r2SCAN+U run on Bi2Mn13Ga4Si2O28 (space group C2/m) (remark: the magnetic order is undecided) finished: net magnetic moment μ = 0.1 μ_B/atom
HSE06 run on spinel CdIn2O4 (space group Fd-3m) finished: calculated VBM–CBM gap = 2.5 eV
r2SCAN run on Rb2UO4 (space group I4/mmm) finished: density = 5.92 g/cm^3, decomposition energy (negative if stable) = -90 meV per atom, energy of cohesion = 5.46 eV/atom
r2SCAN run on TiLi₂Cs₂O₄ (space group P1̄) finished: net magnetic moment μ = 0.0 μ_B/atom
r2SCAN+rVV10 run on CdI2-type MgI₂ finished: shear modulus of elasticity = 11 GPa, modulus of elasticity = 26 GPa
r2SCAN run on C15 Fe₂Zr finished: K0 = 135 GPa [experiment: bulk modulus 129 GPa (polycrystal, sound velocities)]
r2SCAN+rVV10 run on IrGdGe (space group Pnma) finished: net magnetic moment μ = 0.0 μ_B/atom
r2SCAN, against HSE06's band edges run on MoBi₆O₁₂ (space group R3̄), interstitial Se atom finished: donor energy level below the bottom of the conduction band = 1.01 eV, acceptor ionization energy = 1.68 eV, ionization energy of the deepest defect level, measured from the nearer band edge = 1.01 eV
r2SCAN run on MgV5O10 (space group P-1) finished: net magnetic moment μ = 0.4 μ_B/atom
r2SCAN run on TiNbB2 (space group Amm2) finished: surface energy of the most stable facet and termination = 2.81 J m⁻²
r2SCAN run on AlMg₄Sc₃ (space group Immm) finished: density = 2.46 g/cm^3, decomposition energy (negative if stable) = 29 meV per atom, energy of cohesion = 2.95 eV/atom, electronic density of states at the Fermi level N(EF) = 0.67 per eV per atom
RPBE run on CuGeAsSe (space group R3m), (0001) surface (remark: on the As side of (0001), next to As and Ge, at a higher saddle than the lowest, with the bond at 1.39 Å) finished: transition-state energy ETS for dissociative adsorption of O₂ with the RPBE functional = 1.505 eV
r2SCAN run on Zr₅HfC₆ (space group C2/m) finished: K0 = 233 GPa
r2SCAN run on ordered AlSb₀.₅P₀.₅ (space group P4̄m2), (113) surface finished: γ_surf = 0.8 J m⁻²
r2SCAN run on Pb2Lu2O7 (space group Fd-3m) (remark: no self-trapped carrier was found) finished: EST (electron) = 0.00 eV
HSE06+D3 run on Ba2W2N5 (space group P21/c) finished: density = 6.75 g/cm^3, decomposition energy (negative if stable) = 86 meV per atom
r2SCAN run on Sn₆FeLa₁₇O₃₆ (space group P1), (11̄0) surface (remark: may be polar) finished: γ_surf = 0.8 J m⁻²
r2SCAN run on ordered W₀.₅Mo₀.₅C (space group P6̄m2), (112̄0) surface finished: electron work function = 4.5 eV
HSE06 run on MgLi₂SiSe₄ (space group Pmn2₁) finished: calculated Eg (direct) = 3.48 eV, bandgap calculated with spin–orbit coupling (SOC) = 3.43 eV
r2SCAN run on SrCrO4 (space group I41/a) finished: energy of the self-trapped electron level below the conduction band edge = 1.51 eV, EST (electron) = 0.63 eV
r2SCAN run on Ta₄C₃ (space group R3m) finished: elongation of the Wulff polyhedron = 1.05, degree of flatness of the equilibrium particle shape = 1, Wulff area ratio A_{hkl}/A_total for the dominant form = 35.9 %, average surface energy of the equilibrium crystal shape = 2.74 J m⁻², formation energy E_f of 5 nm NPs = -0.387 eV/atom, equilibrium crystal shape (ECS) sphericity Ψ = 0.94
r2SCAN run on FeMn₂Si (space group F4̄3m), (110) surface finished: hydrogen adsorption energy calculated with the r²SCAN functional = -0.88 eV, nitrogen adsorption energy calculated with the r²SCAN functional = -1.10 eV, difference in adsorption energies (H minus N) at the r²SCAN level = 0.22 eV
r2SCAN+rVV10 run on Bi₂Ca₂Sr₂O (space group I4/mmm) finished: density = 5.78 g/cm^3, decomposition energy (negative if stable) = -55 meV per atom, energy of cohesion = 4.13 eV/atom
derived from HSE06, and from the study of doping limits (r2SCAN, against HSE06's band edges) run on ZnSr₂N₂ (space group I4/mmm) finished: separation of the n-type and p-type Fermi-level pinning energies = 1.93 eV